Calculated properties

PBEsol gives 6H-SiC in P63mc (started as P63mc) a theoretical E_gap of 1.9 eV. In experiments on it, the band gap is 3.0 eV (6H, UV-Vis-NIR transmission). PBEsol predicts that SiGe7 in P-43m, no. 215 has a theoretical E_gap of 0.2 eV. vdW-DF predicts that PbHfN2 in P4/nmm has a theoretical E_gap of 0.9 eV. PBE+D3(BJ) predicts that β-BiI has a theoretical E_gap of 0.6 eV. As measured, BiI (C2/m) has a band gap of 0.14 eV (ARPES on cleaved). HSE06@PBE gives HfSn3O6 in P4/mmm, no. 123 (at 2 GPa) a theoretical E_gap of 2.8 eV. HSE06@PBE predicts that LaYAl2O6 in I-42m, no. 121 (at 3 GPa) has a theoretical E_gap of 5.5 eV. PBEsol+D3(BJ) predicts that B1 BeO has a theoretical E_gap of 8.4 eV. Experimentally, BeO (wurtzite, P63mc) has a band gap of 10.6 eV. PBEsol0 predicts that SnCSi2O8 in C2, no. 5 (-2.25% biaxial strain in the (001) plane) has a theoretical E_gap of 5.4 eV. PW91 gives RhCo in Pm-3m, no. 221 a theoretical E_gap of 0.0 eV. PBE gives ZrAgGe in I4/mmm, no. 139 (-0.5% uniaxial strain along [110]) a theoretical E_gap of 0.0 eV. PBE0@PBE predicts that Na2Bi2S3Te in Cm, no. 8 (+0.8% uniaxial strain along [100]) has a theoretical E_gap of 2.4 eV. PBEsol predicts that Hf2Ti3N5 in R-3m, no. 166 (+1% biaxial strain in the (0001) plane) has a theoretical E_gap of 0.0 eV.